DFT results

At the non-SCC DFTB+LJ (tight binding) level, C22H18B2 in P21/c (at 4 GPa) shows a calculated smallest direct gap of 2.140 eV.

At the hybrid DFT (HSE06) level, rhombohedral ordered Bi₂S₁.₅Te₁.₅ in R3m shows a calculated smallest direct gap of 0.723 eV. As measured, Bi2S1.5Te1.5 (alloy, R-3m) has a band gap of 0.2 eV (ARPES at 10-80 K).

At the hybrid DFT (HSE06) level, orthorhombic YNbIr₂Sb₂ in Pmn2₁ shows a calculated smallest direct gap of 1.739 eV.

According to DFT (PBEsol), KAsH4 in C2 has a calculated smallest direct gap of 2.230 eV.

At the DFT (LDA) level, tetragonal K₂SrCdSb₂ in P4̄m2 shows a calculated smallest direct gap of 0.476 eV.

According to hybrid DFT (HSE06), monoclinic YSc₄BN₆ in P2/m has a calculated smallest direct gap of 1.268 eV.

At the HISS level, Cd2Sn2Sb3P in C2 shows a calculated smallest direct gap of 0.619 eV.

At the AM05 level, tetragonal SnPb₄S₃Se₂ in I4/mmm (remark: doubtful: the gap is so narrow that the bands may be crossed or inverted) shows a calculated smallest direct gap of 0.106 eV.

At the HSE06+D3(BJ) level, orthorhombic CaSn₃Zn₂O₆ in Cmm2 shows a calculated smallest direct gap of 1.441 eV.

At the LC-ωPBE level, trigonal Ga₅Al₃TeSe₇ in P3m1 shows a calculated smallest direct gap of 5.874 eV.

According to DFT (r2SCAN), rhombohedral In₆MoO₁₂ in R3̄ has a calculated smallest direct gap of 2.769 eV.

According to hybrid DFT (HSE06), monoclinic In₃GaAl₆As₆Sb₄ in C2 (+2% uniaxial strain along [100], other dimensions held) has a calculated smallest direct gap of 1.246 eV, an energy relative to the unstrained cell of 3.103 meV/atom and a uniaxial stress, positive in tension of 1.836 GPa.

At the r2SCAN+D3(BJ) level, triclinic C₈H₂₆Al₂N₄ in P1̄ (at 3 GPa) shows a calculated smallest direct gap of 4.355 eV.

According to B3LYP, monoclinic PbCd₂ZnSe₄ in Cm (+1.6% biaxial strain in the (010) plane) has a calculated smallest direct gap of 2.099 eV.

According to HSE06+D3, trigonal Al₆TeSe₂S₃ in P3m1 has a calculated smallest direct gap of 2.036 eV and a median energy of the optical transitions of 6.311 eV.

At the mBJ level, orthorhombic cadmium metatitanate in Pnma (+1.6% uniaxial strain along [001]) shows a calculated smallest direct gap of 3.099 eV. Experimentally, unstrained CdTiO3 (Pnma) has a band gap of 2.8 eV (powder, diffuse reflectance).